Calculated properties

Crystal; Symmetry; System; Method; Remark; V/N [Å3/atom]; measured
Ni4CuAgIn6; P2/m; -; r2SCAN; -; 18.1; -
Cd3Be2Se4Te; R3m; -; PBEsol; -; 24.6; -
NpTe2; P4/nmm; -; MACE-MPA-0 (machine-learned potential); -; 29.0; -
Pb3ZrTiSnO9; Cm; -0.5% biaxial strain in the (010) plane; PBEsol; -; 13.5; -
Sc2Se3; Fddd; -; BEEF-vdW; -; 24.8; -
HfPd2Se6; C2/m; biaxially strained by -1% in the (010) plane; rVV10; -; 23.5; -
Na4AgI5; R-3m; -; PBEsol; -; 31.5; -
Ta3Si5C8; P3m1; -; MACE-MPA-0 (machine-learned potential); -; 12.0; -
AgTlO2; R-3m; biaxially strained by +2.4% in the (11-20) plane; r2SCAN; -; 16.7; -
PtPd5; C2/m; -; PBEsol; -; 14.6; -
LiLa2FeO6; R-3; biaxially strained by -1% in the (11-20) plane; MACE-MPA-0 (machine-learned potential); not the ground state; 11.7; -
In5GaSb6; C222; +3% biaxial strain in the (010) plane; PBEsol; -; 34.5; -
Sc4Ir3RhPt4Zn4; P-43m; -; PBEsol; -; 15.0; -
ZrTiSe3Te; Cm; -3% biaxial strain in the (100) plane; r²SCAN+rVV10; -; 24.3; -
Ti2Cu3; P4/nmm; biaxially strained by +3.6% in the (001) plane; r2SCAN; -; 14.1; unstrained Ti2Cu3 (P4/nmm): volume 13.67 Å³/atom (diffraction)
ordered BaTe0.5Se0.5; P4/mmm; -; PET-MAD-S 1.6 (machine-learned potential); -; 34.8; -
CoTi2Se4; C2/m; -; r2SCAN; doubtful; 19.1; -
scheelite-type SmAsO4; -; biaxially strained by +0.8% in the (001) plane; PET-OMat-S (machine-learned potential); -; 12.8; -
ordered GaP0.5As0.25Sb0.25; P3m1; biaxially strained by +1.5% in the (0001) plane; GFN1-xTB (tight binding); -; 24.9; -
Ge3Si2C; P3m1; under 6 GPa pressure; PBEsol; -; 17.1; -
HfPd7; Fm-3m; under 3 GPa pressure; optB86b-vdW; -; 15.1; -
AuSnSb; P213; -; BEEF-vdW; -; 26.7; -
RhSnTe; P21/c; -; HSE06; -; 22.1; -
ordered Li2Si0.5Ge0.5S3; Cm; -; HSE06; -; 19.6; -
Y2ZnMnO6; C2/m; spins alternating (110) planes; PBEsol; -; 10.9; -
AgCu; P4/mmm; +1% uniaxial strain along [100]; EAM (force field); -; 14.7; -
ScNi7O12; Im-3; -; CHGNet 0.3.0 (machine-learned potential); -; 9.4; -
ZnLuAlTe4; I-4; -; AM05; -; 33.5; -
C8H6N2O2Te4; P-1; biaxially strained by -2% in the (010) plane; rVV10; -; 14.2; -
Pb2ZrSnO6; Pm; -0.75% biaxial strain in the (001) plane; r2SCAN; -; 14.2; -
cubic antiperovskite Ca3GeO; Pm-3m; -; r²SCAN-L; -; 20.7; volume 21.14 Å³/atom (diffraction)
Fe4Co; C2/m; -; PET-OMat-S (machine-learned potential); -; 11.5; -